Computed values

- Janus SnSSe in P3m1: PBE+D3(BJ) incompressibility 35 GPa
- Al7Cu2Ru5 in P4/mmm: PET-OMat-S (machine-learned potential) incompressibility 167 GPa
- W2MoN3 in I4/mmm: DFT (PBE) incompressibility 341 GPa
- InSc2N3 in P-3m1: PW91 incompressibility 182 GPa
- CsLiI2 in P-3m1: DFT (PBEsol) incompressibility 15 GPa
- ZnSiN2 in P3m1: SevenNet-l3i5 (machine-learned potential) incompressibility 180 GPa
- Ca3SiSe in Imma: r2SCAN meta-GGA incompressibility 35 GPa
- Nb3W in P4/mmm: DFT (PBE) incompressibility 201 GPa
- EuLi2 in Fd-3m: PET-OMat-S (machine-learned potential) incompressibility 16 GPa
- bcc Cr: SevenNet-l3i5 (machine-learned potential) incompressibility 256 GPa [lab value: bulk modulus = 160.2 GPa]
- NaLaOS in P4/nmm: MACE-MPA-0 (machine-learned potential) incompressibility 60 GPa
- VGaC2 in R3m: PET-MAD-S 1.6 (machine-learned potential) incompressibility 168 GPa
- wurtzite MgTe in P63mc: r2SCAN meta-GGA incompressibility 38 GPa
- MgSiN2 in P3m1, lattice parameters set to MgGeN2 values: PET-OMat-S+D3(BJ) (machine-learned potential) incompressibility 94 GPa [lab value: unstrained MgSiN2 (Pna21): bulk modulus = 184 GPa (powder)]
- PdNi in P-6m2: EAM (force field) incompressibility 152 GPa
- AgLuPF in R3m: PET-MAD-S 1.6+D3(BJ) (machine-learned potential) incompressibility 96 GPa